## BGaN2 [P3m1, trigonal]
SCAN results
theoretical minimum direct band gap: 3.580 eV

## ordered Mg0.25Hg0.5Zn0.25Te [P-4m2, tetragonal], +1% axial strain in the [001] direction
DD-RSH-CAM results
theoretical minimum direct band gap: 1.291 eV

## Ag2GeS2Se2Sr [P1, triclinic]
GW (G0W0@HSE06) results
theoretical minimum direct band gap: 1.359 eV

## ordered In0.8Ga0.2N [I-4, tetragonal]
HSE results
theoretical minimum direct band gap: 0.893 eV
experiment: In0.8Ga0.2N (alloy, P63mc): band gap 0.98 eV (film, 10 K, photoluminescence)